1. trigonal Sb4TeSe3Cl4 [P3m1], -2.4% biaxial strain in the (0001) plane: r2SCAN+D3(BJ) hole effective mass (harmonic mean over directions) 0.896 m_0, strain energy 5.449 meV atom⁻¹, avg. in-plane stress (+ = tension) -1.303 GPa
2. rhombohedral Mg5Ti2 [R-3m]: MACE-MPA-0 (machine-learned potential) elastic constant C44 15.79 GPa, Poisson's ratio from the Hill-averaged bulk and shear moduli 0.353, polycrystalline longitudinal sound velocity 5.517 km s⁻¹, shear sound speed (polycrystalline) 2.627 km s⁻¹, Debye characteristic temperature from elastic data 319.2 K
3. cubic AsTe [Fm-3m]: DFT (r2SCAN) unit cell dimension a 5.904 Å, calculated density 6.538 g/cc, mean nearest-neighbour distance 2.952 Å, smallest first-neighbour distance of arsenic 2.952 Å, largest As–ligand distance in the first coordination shell 2.952 Å
4. tetragonal CuMn2Hf [P4/mmm]: hybrid DFT (HSE06) D(E) averaged from about 0.2 eV below to about 0.2 eV above E_F 0.581 states/eV per atom, spin polarization near E_F -57.33 %, largest on-site spin moment 3.659 μB
5. Ga4AlP2As3 [Imm2], +2.4% biaxial strain in the (010) plane: r2SCAN+rVV10 mean atomic volume 22.4 Å³/atom
6. Nb2Pt3 [P3m1], at 12 GPa: PET-OMat-S (machine-learned potential) mean atomic volume 15.8 Å³/atom
7. C28H16S2 [P21/c], at 6 GPa: r2SCAN+D3(BJ) mean atomic volume 8.0 Å³/atom [measured: C28H16S2 (P21/c) at ambient pressure: volume 10.14 Å³/atom (113 K, diffraction)]
8. Co2Ni3PtGe6 [Pm], on the lattice of Co2Ni3PtSi6: DFT (r2SCAN) mean nearest-neighbour distance 2.330 Å, average distance from the Ge site to the atoms in its nearest-neighbour shell 2.495 Å
9. monoclinic TiZrHf2O8 [C2/m], +1.5% biaxial strain in the (001) plane: MACE-MPA-0 (machine-learned potential) strain energy 4.898 meV atom⁻¹, avg. in-plane stress (+ = tension) 4.209 GPa
10. tetragonal Ni2FePt12 [I4/m]: DFT (PBEsol) D(E) averaged from about 0.4 eV below to about 0.4 eV above E_F 1.343 states/eV per atom, spin polarization near E_F -14.68 %, largest on-site spin moment 3.098 μB
11. orthorhombic ReTa3S6Se2 [Imm2], +3% biaxial strain in the (010) plane: HSE06+D3(BJ) D(E) averaged from about 0.4 eV below to about 0.4 eV above E_F 0.306 states/eV per atom
12. massicot (PbO), +1.2% biaxial strain in the (100) plane: DD-RSH-CAM computed lowest direct bandgap 3.602 eV [measured: unstrained PbO (P4/nmm): smallest direct gap 2.84 eV (300 K, optical absorption)]